r²SCAN+SOC predicts that a neutral B interstitial in Au4In10Bi [P-1] (30-atom cell) has a density of states within about 0.4 eV of the Fermi level of 0.345 states/eV per atom.
r²SCAN+rVV10 gives a neutral zirconium vacancy (site 2 of 5) in HfZr$_{12}$Zn$_3$ [P4/mmm] (32-atom cell) a density of states within about 0.4 eV of the Fermi level of 0.978 states/eV per atom.
GGA-PBEsol gives a lanthanum substitutional on strontium in ordered Ba$_{0.5}$Sr$_{0.5}$Al$_2$ [F$\bar{4}$3m] (1 in 4) a density of states within about 0.4 eV of the Fermi level of 0.502 states/eV per atom.
optB86b-vdW+SOC predicts that the yttrium manganese silicide YMn₂Si₂ [I4/mmm, tetragonal] has a density of states within about 0.4 eV of the Fermi level of 0.632 states/eV per atom, a largest spin moment on one atom of 1.747 μB and a largest orbital moment on one atom, in size of 0.030 μB. In experiments on it, the ordered moment is 2.4 μB (for Mn, 80 K, neutron powder diffraction).
GGA-PBEsol gives a chlorine substitutional on boron in ScMnFeB$_2$ [I$\bar{4}$m2] (25% Cl) a density of states within about 0.4 eV of the Fermi level of 0.591 states/eV per atom, a spin polarisation near the Fermi level of -2.69 %, a net spin moment of the cell of 5.436 μB and a largest spin moment on one atom of 1.691 μB.
r²SCAN+SOC predicts that a neutral lanthanum vacancy (15-fold site) in La$_3$Pd [Cmcm] (24-atom cell) has a density of states within about 0.4 eV of the Fermi level of 1.285 states/eV per atom.
HSE06 hybrid DFT gives PtPd [P$\bar{6}$m2] a density of states within about 0.4 eV of the Fermi level of 1.213 states/eV per atom.
GGA-PBEsol gives a neutral indium vacancy in AuCu$_2$In [I$\bar{4}$m2] (36-atom cell) a density of states within about 0.4 eV of the Fermi level of 0.302 states/eV per atom.
r2SCAN meta-GGA predicts that a neutral germanium vacancy (4-fold site) in La$_2$Rh$_4$AlGe$_3$ [P$\bar{4}$m2] (30-atom cell) has a density of states within about 0.4 eV of the Fermi level of 0.486 states/eV per atom.
r²SCAN+SOC gives PdAu$_3$Ag$_5$Sn$_3$ [P3m1] a density of states within about 0.4 eV of the Fermi level of 0.328 states/eV per atom.
vdW-DF predicts that cubic niobium-three-tin has a density of states within about 0.4 eV of the Fermi level of 1.187 states/eV per atom.
r²SCAN+D3(BJ)-ATM predicts that Pt$_3$PdSe$_8$ [R$\bar{3}$m] has a density of states within about 0.4 eV of the Fermi level of 0.122 states/eV per atom.
GGA-PBEsol gives ordered Ta$_{0.25}$Nb$_{0.75}$Co [Pm] a density of states within about 0.4 eV of the Fermi level of 0.780 states/eV per atom and an energy of mixing from TaCo and NbCo in the Cmcm structure of 0.168 meV/atom.
r2SCAN meta-GGA gives PdSnTeSe3 [P21] a density of states within about 0.4 eV of the Fermi level of 0.248 states/eV per atom.
N12 gives Rh$_2$CuAgAl$_8$ [P$\bar{1}$] (remark: doubtful) a density of states within about 0.4 eV of the Fermi level of 0.272 states/eV per atom.
r2SCAN meta-GGA gives a copper substitutional on indium in Ni$_3$In [Pm$\bar{3}$m] (1 in 8) a density of states within about 0.4 eV of the Fermi level of 0.814 states/eV per atom, a spin polarisation near the Fermi level of -53.16 %, a net spin moment of the cell of 8.289 μB and a largest spin moment on one atom of 0.449 μB.